DFT results

Task: estimate the HSE06 result for C substituting for N (C_{N}) in rhombohedral AlGa₃N₃P [No. 160] (substitution level 1/12) (remark: doubtful).
Answer: calculated largest energy gap near the Fermi level 0.729 eV

Task: estimate the HSE06 result for delafossite CuLaO₂ [No. 166].
Answer: calculated largest energy gap near the Fermi level 3.875 eV and calculated occupied-unoccupied gap 3.875 eV

Measurements on CuGa0.5Cr0.5O2 (alloy, rhombohedral delafossite, R-3m) find a band gap of 2.79 eV (film, 300 K, UV-Vis transmittance).
Task: estimate the HSE06 result for Pb substituting for Cu (Pb_{Cu}) in monoclinic GaCrCu₂O₄ [No. 12] (substitution level 1/8) (remark: doubtful).
Answer: calculated largest energy gap near the Fermi level 1.035 eV, net μ_spin per cell 0.000 μB and largest local spin magnetic moment μ_spin 2.862 μB

Q: What does r2SCAN+SOC give for Na substituting for Ta (Na_{Ta}) in M-type gadolinium orthotantalate [No. 15] (substitution level 1/4)?
A: The calculated largest energy gap near the Fermi level is 2.780 eV and the calculated occupied-unoccupied gap is 0.000 eV.

Q: What does WC give for In substituting for Ga (In_{Ga}) in a sheet of GaBNP (substitution level 1/8)?
A: The calculated largest energy gap near the Fermi level is 1.362 eV and the calculated occupied-unoccupied gap is 1.362 eV.

Q: What does LDA give for As substituting for Ge (As_{Ge}) in rhombohedral GeSi₁₁ [No. 146] (substitution level 1/4)?
A: The calculated largest energy gap near the Fermi level is 0.221 eV and the calculated occupied-unoccupied gap is 0.000 eV.

Q: What does MGGAC give for In substituting for Si (In_{Si}) in tetragonal TiHf₂SiO₈ [No. 119] (substitution level 1/4)?
A: The calculated largest energy gap near the Fermi level is 4.424 eV and the calculated occupied-unoccupied gap is 0.000 eV.

Q: What does evGW0@r2SCAN give for the neutral As vacancy (V_{As}) (site 3 of 4) in monoclinic BeAs₂ [No. 14] (48 atoms/cell)?
A: The calculated largest energy gap near the Fermi level is 0.530 eV and the calculated occupied-unoccupied gap is 0.530 eV.

Task: estimate the DD-r2SCANH result for neutral antisite P on the As sublattice (P_{As}) in tetragonal Ga₄PAs₂Sb [No. 111] (32 atoms/cell).
Answer: calculated largest energy gap near the Fermi level 0.890 eV and calculated occupied-unoccupied gap 0.890 eV

Q: What does HSE06 give for Bi substituting for As (site 2 of 3) in Ga4AlP2As3 [Imm2] (1 in 15)?
A: The calculated largest energy gap near the Fermi level is 1.788 eV and the calculated occupied-unoccupied gap is 1.788 eV.

Q: What does B3LYP give for N substituting for O (N_{O}) (5-fold site) in monoclinic FeRb₃O₃ [No. 12] (substitution level 1/12)?
A: The calculated largest energy gap near the Fermi level is 2.158 eV, the calculated occupied-unoccupied gap is 2.158 eV, the net μ_spin per cell is 1 μB and the largest local spin magnetic moment μ_spin is 3.790 μB.

When Se (P3121) is measured, the band gap is 1.84 eV (gray, helical chains).
Q: What does r2SCAN+rVV10 give for trigonal Se [P3121]?
A: The calculated largest energy gap near the Fermi level is 0.786 eV and the calculated occupied-unoccupied gap is 0.786 eV.

Task: estimate the r2SCAN+D3(BJ)-ATM result for Sn substituting for Zr in a sheet of Hf3Zr2Se10 (1 in 4).
Answer: calculated largest energy gap near the Fermi level 0.485 eV and calculated occupied-unoccupied gap 0.485 eV

Q: What does HSE06 give for monoclinic AlInCu₂S₂Se₂ [No. 5]?
A: The calculated largest energy gap near the Fermi level is 1.764 eV and the calculated occupied-unoccupied gap is 1.764 eV.

Experiment gives LiTaO3 (R3c) a band gap of 4.8 eV.
Q: What does r2SCAN+D3(BJ)-ATM give for triclinic lithium metatantalate [No. 2]?
A: The calculated largest energy gap near the Fermi level is 4.792 eV and the calculated occupied-unoccupied gap is 4.792 eV.

Q: What does HSE06 give for monoclinic Be₂Si₂P₃As [No. 5]?
A: The calculated largest energy gap near the Fermi level is 1.694 eV and the calculated occupied-unoccupied gap is 1.694 eV.